Simulation summary

B1 MgTe, +1% biaxial strain in the (001) plane | HSE06 | calculated Eg^dir 2.894 eV [measured: unstrained MgTe (F-43m): band gap = 3.6 eV]
TaRhSn [F-43m] | HSE06 | calculated Eg^dir 2.102 eV
AlGa5P6 [P31m, no. 157] | HSEsol | calculated Eg^dir 2.225 eV
CaTe [P63/mmc, no. 194] | TASK | calculated Eg^dir 3.157 eV
Ba3B2Ti3O12 [P-62m, no. 189], +0.8% biaxial strain in the (0001) plane | optB86b-vdW | calculated Eg^dir 2.540 eV
AuAlSeTe [I212121] | HSE06 | calculated Eg^dir 1.177 eV
NbLaS4 [C2/c, no. 15] | HSE06 | calculated Eg^dir 1.052 eV
ordered Hf0.25Zr0.75O2 [C222, no. 21], on the lattice of HfTi3O8 | ωB97X | calculated Eg^dir 11.18 eV
Li2O [P42/mnm, no. 136] | HSEsol | calculated Eg^dir 5.064 eV
TaTiLaO6 [P-31c, no. 163] | HLE16 (remark: doubtful) | calculated Eg^dir 2.002 eV
Sn2O3 [P21/c, no. 14] | HSE06 | calculated Eg^dir 2.323 eV
Cu2BaSe2 [I41/amd, no. 141] | HSE06 | calculated Eg^dir 2.672 eV [measured: Cu2BaSe2 (Pnma): optical gap = 1.8 eV (roughly, at room temperature, by optical transmission and diffuse reflectance, on a polycrystal)]
Li2PdO2 [Immm] | TASK | calculated Eg^dir 2.270 eV
NbTaBaO6 [Cm, no. 8], +1.5% uniaxial strain along [001], other dimensions held | RS-DDH | calculated Eg^dir 6.194 eV
Mg2BeCd3Te6 [P3m1] | MN15 | calculated Eg^dir 2.895 eV
Y2O2Te [I4/mmm], +1.6% uniaxial strain along [100] | PBEsol | calculated Eg^dir 2.059 eV